Within MACE-MPA-0+D3(BJ) (machine-learned potential), ordered Hf0.5Zr0.5S2 (P-3m1) (biaxial ε∥ = +1.6%, (0001) plane) is found to have a mean atomic volume of 22.3 Å3/atom.
Within r²SCAN, Ti6BSi2 (P-62m) is found to have a mean atomic volume of 14.6 Å3/atom. Measurements on it find a volume of 14.86 Å³/atom (diffraction).
Within PET-OMat-S (machine-learned potential), Re3FeSi4 (rhenium iron silicide) (R3) is found to have a mean atomic volume of 13.3 Å3/atom.
Within GGA-PBE, ordered PtGe0.25Si0.75 (Pm) (+2.4% [100] uniaxial strain) is found to have a mean atomic volume of 15.9 Å3/atom.